{"formula": "monoclinic InScGe₂O₇", "sg": "C2", "xc": "GGA-PBEsol", "hole mass (harmonic mean over directions) [m_e]": 1.494, "shear modulus (Hill average) [GPa]": 48.85, "Young's modulus (Hill average) [GPa]": 131.7, "Poisson's ratio (Hill average)": 0.348, "longitudinal speed of sound in a polycrystal [km/s]": 6.507}
{"formula": "A15 Mo3Pt", "sg": "Pm-3n", "case": "at 10 GPa", "xc": "GGA-PBEsol", "density of states within about 0.2 eV of the Fermi level [states/eV per atom]": 0.963}
{"formula": "cubic MnIrCoSn", "sg": "F-43m", "xc": "TPSS", "magnetic moment [μB/atom]": 1.26}
{"formula": "monoclinic Ba₃Cd₄Ge₂", "sg": "C2/m", "case": "at the lattice parameters of Ba₃Zn₄Ge₂", "xc": "GGA-PBEsol", "density of states within about 0.2 eV of the Fermi level [states/eV per atom]": 0.590}
{"formula": "SrIrNi", "sg": "Imma", "xc": "LDA", "density of states within about 0.2 eV of the Fermi level [states/eV per atom]": 0.744}
{"formula": "alpha-cristobalite GeO₂", "sg": "P4₁2₁2", "xc": "GW (G0W0 from PBEsol)", "calculated band gap [eV]": 6.01, "experiment": "GeO2 (rutile, P42/mnm): band gap = 4.68 eV (10 K, optical absorption)"}
{"formula": "LiAs3O8", "sg": "C2/m", "case": "+3% biaxial strain in the (001) plane, other dimensions held", "xc": "r²SCAN", "mean in-plane stress, positive in tension [GPa]": 7.561}
{"formula": "orthorhombic CsAlTe₂", "sg": "Ama2", "xc": "TASK", "electron effective mass [m_e]": 0.86}
{"formula": "monoclinic W₂HfS₅Te", "sg": "Cm", "xc": "r2SCAN+rVV10", "remark": "doubtful", "electron effective mass [m_e]": 2.03}
{"formula": "tetragonal Pd₇Cu", "sg": "I4/mmm", "xc": "rev-vdW-DF2", "density of states within about 0.2 eV of the Fermi level [states/eV per atom]": 1.497}
{"formula": "Hg5SnSe4Te2", "sg": "Pm", "case": "on the lattice of Pb5SnSe4Te2", "xc": "BLYP", "density of states within about 0.4 eV of the Fermi level [states/eV per atom]": 0.429}
{"formula": "tetragonal Ti₂Co₂Cu₂GaAl", "sg": "P-4m2", "xc": "SevenNet-l3i5 (machine-learned potential)", "remark": "doubtful: it relaxed to a cell whose proportions differ from the given one's by over 8%; without LO-TO splitting", "highest zone-center phonon [cm-1]": 311}